{"formula": "InVPF6", "sg": "P3, No. 143", "xc": "r²SCAN", "E_form [eV/atom]": -2.35}
{"formula": "inverse Heusler CoMn2Si", "sg": "F-43m, No. 216", "xc": "RPA@PBEsol", "remark": "doubtful: it includes the strain energy of another functional's geometry", "E_form [eV/atom]": -0.32}
{"formula": "Ba2SrCa3As6", "sg": "R32", "xc": "HISS", "V/N [Å³ per atom]": 30.5}
{"formula": "SnSi3", "sg": "Cm, No. 8", "case": "+1.5% biaxial strain in the (001) plane", "xc": "r2SCANh", "calculated minimum vertical band gap [eV]": 1.217}
{"formula": "FePdSrGe2", "sg": "F222, No. 22", "xc": "HSE06", "remark": "doubtful: the cell isn't fully relaxed", "calculated electronic band gap [eV]": 0.00}
{"formula": "Sn2CdPbSe4", "sg": "C2/m, No. 12", "case": "-1.5% biaxial strain in the (010) plane", "xc": "HSE06", "d_max from Pb to its first coordination shell [Å]": 3.051, "out-of-plane strain ε⊥ for the (010) orientation [%]": 1.279}
{"formula": "HgNaSbTe4", "sg": "I-4, No. 82", "xc": "GW (G0W0@HSE06)", "calculated electronic band gap [eV]": 1.92}
{"formula": "Cu3Au-type Ir3Ti", "xc": "PET-OMAD-S (machine-learned potential)", "shear modulus (VRH average) [GPa]": 182.4, "Hill Young's modulus EH [GPa]": 453.9, "stiffness matrix element C11 [GPa]": 467.8, "stiffness matrix element C12 [GPa]": 209.2, "stiffness matrix element C44 [GPa]": 229.8, "Poisson's ratio νH in the Hill approximation": 0.244}
{"formula": "layered antiperovskite Li7O2Br3", "xc": "vdW-DF3-opt1", "V/N [Å³ per atom]": 13.7, "measured": "volume 14.66 Å³/atom (diffraction)"}
{"formula": "HgMgLi2F6", "sg": "R3, No. 146", "case": "+3% uniaxial strain along [0001]", "xc": "M06-2X", "calculated minimum vertical band gap [eV]": 8.657}
{"formula": "Cd2Pb4S3Se3", "sg": "C2/m, No. 12", "case": "+2.25% uniaxial strain along [010]", "xc": "HSE06", "remark": "without LO-TO splitting", "highest optical phonon frequency at Γ [cm^-1]": 206}
{"formula": "Zn2Rh2LaB", "sg": "P4/mmm, No. 123", "xc": "MACE-MPA-0 (machine-learned potential)", "lowest optical phonon frequency at Γ (imaginary shown as negative) [cm^-1]": 83.77}
{"formula": "Ni4PdSc", "sg": "F-43m, No. 216", "case": "+3% uniaxial strain along [110]", "xc": "SevenNet-0 (machine-learned potential)", "lowest optical phonon frequency at Γ (imaginary shown as negative) [cm^-1]": 78.75}
{"formula": "AlLa3O", "sg": "Pm-3m, No. 221", "case": "+3.38% shear strain between [110] and [001]", "xc": "HISS", "calculated electronic band gap [eV]": 0.00}
{"formula": "SnPdY2", "sg": "Amm2, No. 38", "xc": "SCAN", "V/N [Å³ per atom]": 24.8}
{"formula": "MgCd2S2Se", "sg": "Imm2", "case": "at 1 GPa", "xc": "MN12-SX", "calculated electronic band gap [eV]": 2.37}
{"formula": "Zn2Mg3O5", "sg": "Immm, No. 71", "case": "at 2 GPa", "xc": "HSE06", "calculated minimum vertical band gap [eV]": 4.931}
{"formula": "TiTaNb2Mo4", "sg": "R-3m", "xc": "PBEsol", "electron-phonon resistivity at 300 K [uOhm cm]": 10.3}
{"formula": "CdZnBaO3", "sg": "Imm2, No. 44", "xc": "r²SCAN", "calculated density [g cm⁻³]": 6.814, "mean distance to the closest neighbouring atom [Å]": 2.188, "average distance from Zn to its 5 nearest neighbors [Å]": 2.114, "average distance from Cd to its 5 nearest neighbors [Å]": 2.240}
{"formula": "Al6Ru3TiHf2", "sg": "Imm2, No. 44", "xc": "LDA", "calculated electronic band gap [eV]": 0.20}
{"formula": "BaZn2SnGe", "sg": "Imm2", "xc": "HSE06", "calculated electronic band gap [eV]": 0.00}
{"formula": "Y2HfAs3", "sg": "P-3m1", "xc": "PBEsol", "average DOS within approximately ±0.2 eV of the Fermi level [states/eV per atom]": 0.279, "shear modulus (VRH average) [GPa]": 63.00, "Hill Young's modulus EH [GPa]": 155.8, "stiffness matrix element C11 [GPa]": 177.7, "stiffness matrix element C12 [GPa]": 48.53, "stiffness matrix element C13 [GPa]": 69.09}
{"formula": "GaIn5P5Sb", "sg": "Pmm2, No. 25", "xc": "PBEsol", "remark": "without LO-TO splitting", "highest optical phonon frequency at Γ [cm^-1]": 327}
{"formula": "Al2PSb", "sg": "Pmc2_1, No. 26", "case": "at 2 GPa", "xc": "r²SCAN", "d_max from Al to its first coordination shell [Å]": 2.638, "change in cell volume [%]": -2.647}
{"formula": "Ga2AuLa", "sg": "R-3m, No. 166", "case": "-3% biaxial strain in the (0001) plane", "xc": "MS-PBEl", "average DOS within approximately ±0.2 eV of the Fermi level [states/eV per atom]": 0.486, "mean Fermi velocity ⟨vF⟩ [10⁵ m/s]": 5.739, "elastic strain energy [meV/atom]": 21.06, "average in-plane normal stress (+ tensile, − compressive) [GPa]": -5.430}
{"formula": "WNiF6", "sg": "R-3, No. 148", "xc": "MGGAC", "magnetization M [μ_B/atom]": 0.00}
{"formula": "GaBP2", "sg": "R3m, No. 160", "xc": "rev-vdW-DF2", "stiffness matrix element C13 [GPa]": 46.04, "stiffness matrix element C33 [GPa]": 269.1, "stiffness matrix element C44 [GPa]": 71.81, "Poisson's ratio νH in the Hill approximation": 0.202, "Vickers hardness HV from an empirical formula [GPa]": 11.84, "polycrystalline longitudinal sound velocity [km s⁻¹]": 7.528}
{"formula": "Mg2CdHgTe4", "sg": "I-4", "xc": "BEEF-vdW", "stiffness matrix element C13 [GPa]": 27.02, "stiffness matrix element C33 [GPa]": 42.34, "stiffness matrix element C44 [GPa]": 17.19, "Poisson's ratio νH in the Hill approximation": 0.330, "polycrystalline longitudinal sound velocity [km s⁻¹]": 3.108, "transverse acoustic velocity vT in polycrystalline form [km s⁻¹]": 1.566}
{"formula": "Sn2Al3PtCa3", "sg": "P-62m, No. 189", "xc": "HSE06", "remark": "doubtful: it includes the strain energy of another functional's geometry", "E_form [eV/atom]": -0.71}
{"formula": "LaTeO", "sg": "I4/mmm, No. 139", "xc": "PET-OMAD-S+D3(BJ) (machine-learned potential)", "shear modulus (VRH average) [GPa]": 30.35, "Hill Young's modulus EH [GPa]": 77.68, "stiffness matrix element C11 [GPa]": 113.5, "stiffness matrix element C12 [GPa]": 50.51, "stiffness matrix element C13 [GPa]": 18.77, "stiffness matrix element C33 [GPa]": 126.6}
{"formula": "Cu2NiSi", "sg": "I-4m2, No. 119", "xc": "PET-OMat-S (machine-learned potential)", "lowest optical phonon frequency at Γ (imaginary shown as negative) [cm^-1]": 133.3}
{"formula": "WMoPtAl9", "sg": "P312", "xc": "PBEsol+DMFT", "calculated electronic band gap [eV]": 0.00}